Simulation summary

- RbPm<sub>2</sub>F<sub>7</sub> (space group Cmmm, No. 65): DFT-r2SCAN average volume per atom 19.0 Å^3/atom
- Zr4NiIr (space group I422): DFT-r2SCAN average volume per atom 19.2 Å^3/atom
- Ta<sub>2</sub>MnRh<sub>9</sub> (space group P4/mmm, No. 123): DFT-r2SCAN average volume per atom 14.2 Å^3/atom
- Tl₂ThBr₄Cl₂ (space group C2/m): r²SCAN+rVV10 average volume per atom 33.5 Å^3/atom
- Rb2AgSb (space group Cmcm): r²SCAN+rVV10 average volume per atom 36.9 Å^3/atom
- LiEu<sub>2</sub>Al(CN<sub>2</sub>)<sub>4</sub> (space group C2/c, No. 15): DFT-r2SCAN average volume per atom 13.9 Å^3/atom
- TaW2Si6 (space group C222): DFT-r2SCAN average volume per atom 13.7 Å^3/atom
- Ba10Sn5Te14S6 (space group Pm): r²SCAN+rVV10 average volume per atom 37.2 Å^3/atom
- NaCu<sub>3</sub>F<sub>6</sub> (space group Cmmm, No. 65): DFT-r2SCAN average volume per atom 12.3 Å^3/atom
- Pd3Zn2Si (space group Cmmm): DFT-r2SCAN average volume per atom 13.9 Å^3/atom
- RbCdP (space group P-6m2, No. 187): r²SCAN+rVV10 average volume per atom 29.6 Å^3/atom
- Rb<sub>2</sub>CdZn<sub>2</sub>O<sub>4</sub> (space group C2/m, No. 12): DFT-r2SCAN average volume per atom 16.1 Å^3/atom
- HfTi<sub>4</sub>Rh (space group C2/m, No. 12): DFT-r2SCAN average volume per atom 17.1 Å^3/atom
- KCuFe(PO<sub>4</sub>)<sub>2</sub> (space group P2<sub>1</sub>/c, No. 14): r²SCAN+U average volume per atom 12.5 Å^3/atom [experiment: volume 12.39 Å³/atom (293 K, diffraction)]
- La<sub>2</sub>FeRu<sub>2</sub> (space group Immm, No. 71): DFT-r2SCAN average volume per atom 21.2 Å^3/atom
- Ba<sub>2</sub>Sr<sub>4</sub>Sb<sub>3</sub>O<sub>2</sub> (space group I4/mmm, No. 139): r²SCAN+rVV10 average volume per atom 31.4 Å^3/atom
- potassium selenate tellurate (space group C2/c, No. 15): DFT-r2SCAN average volume per atom 12.3 Å^3/atom [experiment: volume 12.38 Å³/atom (293 K, diffraction)]
- La<sub>4</sub>CuIn<sub>3</sub> (space group P4/mmm, No. 123): DFT-r2SCAN average volume per atom 29.1 Å^3/atom
- ammonium aluminium borohydride (space group Fddd, No. 70): r²SCAN+rVV10 average volume per atom 8.3 Å^3/atom [experiment: volume 8.94 Å³/atom (240 K, diffraction)]
- GdY<sub>3</sub>Fe<sub>4</sub>O<sub>12</sub> (space group Pm, No. 6): r²SCAN+U average volume per atom 11.4 Å^3/atom
- C<sub>8</sub>H<sub>16</sub>Cl<sub>5</sub>NbO<sub>2</sub> (space group P-1, No. 2): r²SCAN+rVV10 average volume per atom 11.7 Å^3/atom
- Zr<sub>4</sub>Mo<sub>2</sub>Ga<sub>3</sub>C<sub>3</sub> (space group C2/c, No. 15): DFT-r2SCAN average volume per atom 15.3 Å^3/atom
- Cu<sub>3</sub>V<sub>4</sub>O<sub>12</sub> (space group Cm, No. 8): r²SCAN+U average volume per atom 9.9 Å^3/atom
- CsNaMnS3 (space group Cmcm): r²SCAN+rVV10 average volume per atom 25.0 Å^3/atom
- Cu<sub>3</sub>Au<sub>4</sub>Al<sub>2</sub> (space group C2/m, No. 12): DFT-r2SCAN average volume per atom 14.8 Å^3/atom
- Pu2TcIn (space group P4/mmm): DFT-r2SCAN average volume per atom 22.8 Å^3/atom
- Mg<sub>2</sub>RhBi<sub>2</sub> (space group I4<sub>1</sub>/amd, No. 141): r²SCAN+rVV10 average volume per atom 24.2 Å^3/atom
- Nb<sub>14</sub>WRh (space group Cmmm, No. 65): DFT-r2SCAN average volume per atom 17.5 Å^3/atom
- Fr<sub>2</sub>KEuBr<sub>6</sub> (space group Fm-3m, No. 225): r²SCAN+rVV10 average volume per atom 40.7 Å^3/atom
- MgRhGe (space group P4/nmm, No. 129): DFT-r2SCAN average volume per atom 16.9 Å^3/atom
- AlTi<sub>4</sub>S<sub>8</sub> (space group R-3m, No. 166): DFT-r2SCAN average volume per atom 18.4 Å^3/atom
- Hg<sub>2</sub>Se<sub>2</sub>Br (space group P-1, No. 2): r²SCAN+rVV10 average volume per atom 27.9 Å^3/atom